{"compound": "Sn₃Pt₄ScBa₂", "space_group": "#115", "method": "r2SCAN meta-GGA", "computed band gap Eg [eV]": 0.00}
{"compound": "Ta₃SeBr₄Cl₃", "space_group": "#156", "method": "r2SCAN+rVV10", "computed band gap Eg [eV]": 1.03}
{"compound": "PaMg₂Li₃Se₆", "space_group": "#12", "method": "HSE06 hybrid DFT", "computed band gap Eg [eV]": 2.73}
{"compound": "Cs₄OF₂", "space_group": "#55", "method": "r2SCAN+rVV10", "computed band gap Eg [eV]": 2.33}
{"compound": "RuCdCl₆", "space_group": "#12", "method": "HSE06 hybrid DFT", "computed band gap Eg [eV]": 2.05}
{"compound": "K3HCl2", "space_group": "P-3m1", "method": "HSE06 hybrid DFT", "computed band gap Eg [eV]": 4.81}
{"compound": "InTiNbO6", "space_group": "P-31c", "method": "HSE06 hybrid DFT", "computed band gap Eg [eV]": 4.05}
{"compound": "AgHfSi", "space_group": "#187", "method": "r2SCAN meta-GGA", "computed band gap Eg [eV]": 0.00}
{"compound": "OsCs₂O₄", "space_group": "#63", "method": "HSE06 hybrid DFT", "computed band gap Eg [eV]": 2.54}
{"compound": "UBa₃Li₂O₆", "space_group": "#12", "method": "HSE06 hybrid DFT", "computed band gap Eg [eV]": 0.00}
{"compound": "ZnLa₄Se₃", "space_group": "#139", "method": "HSE06 hybrid DFT", "computed band gap Eg [eV]": 0.00}
{"compound": "Pd4Zn3Al2", "space_group": "C2/m", "method": "r2SCAN meta-GGA", "computed band gap Eg [eV]": 0.00}
{"compound": "Pt₉Hf₂Ge", "space_group": "#123", "method": "r2SCAN meta-GGA", "computed band gap Eg [eV]": 0.00}
{"compound": "Sc5InSi2", "space_group": "I4/mcm", "method": "r2SCAN meta-GGA", "computed band gap Eg [eV]": 0.00}
{"compound": "MnV2O6", "space_group": "C2/c", "method": "HSE06 hybrid DFT", "computed band gap Eg [eV]": 2.66, "experiment": "MnV2O6 (C2/m): band gap = 1.31 eV (powder, diffuse reflectance)"}
{"compound": "V₄FeCuO₁₂", "space_group": "#5", "method": "HSE06 hybrid DFT", "computed band gap Eg [eV]": 1.11}
{"compound": "SnK₃Sb₃", "space_group": "#8", "method": "HSE06 hybrid DFT", "computed band gap Eg [eV]": 0.19}
{"compound": "LiSiB", "space_group": "#216", "method": "r2SCAN meta-GGA", "computed band gap Eg [eV]": 0.34}
{"compound": "LaCrN2H", "space_group": "P4/mmm", "method": "r2SCAN meta-GGA", "computed band gap Eg [eV]": 0.00}
{"compound": "AuSr₂N", "space_group": "#166", "method": "HSE06 hybrid DFT", "computed band gap Eg [eV]": 1.18}
{"compound": "Pu2H5", "space_group": "I41/amd", "method": "r2SCAN meta-GGA", "computed band gap Eg [eV]": 0.00}
{"compound": "CuYPbO₃", "space_group": "#63", "method": "HSE06 hybrid DFT", "computed band gap Eg [eV]": 2.95}
{"compound": "MnZrCl6", "space_group": "R-3", "method": "HSE06 hybrid DFT", "computed band gap Eg [eV]": 3.99}
{"compound": "La2PtAu", "space_group": "Pmc21", "method": "r2SCAN meta-GGA", "computed band gap Eg [eV]": 0.00}
{"compound": "MgBeGeO4", "space_group": "I-4", "method": "HSE06 hybrid DFT", "computed band gap Eg [eV]": 5.83}
{"compound": "Ca₂As₂Te", "space_group": "#139", "method": "HSE06 hybrid DFT", "computed band gap Eg [eV]": 0.00}
{"compound": "TiInAg₃S₄", "space_group": "#215", "method": "HSE06 hybrid DFT", "computed band gap Eg [eV]": 2.43}
{"compound": "Ga₂InAu₄", "space_group": "#166", "method": "r2SCAN meta-GGA", "computed band gap Eg [eV]": 0.00}
{"compound": "C₁₁H₁₁BrO₂", "space_group": "#2", "method": "HSE06 hybrid DFT", "computed band gap Eg [eV]": 3.57}
{"compound": "C₁₄H₁₈Cl₄", "space_group": "#14", "method": "HSE06 hybrid DFT", "computed band gap Eg [eV]": 5.36}
{"compound": "PdNiS₄", "space_group": "#15", "method": "r2SCAN+rVV10", "computed band gap Eg [eV]": 0.00}
{"compound": "Rb2GaB5O10·4H2O", "space_group": "C2221", "method": "HSE06 hybrid DFT", "computed band gap Eg [eV]": 6.88}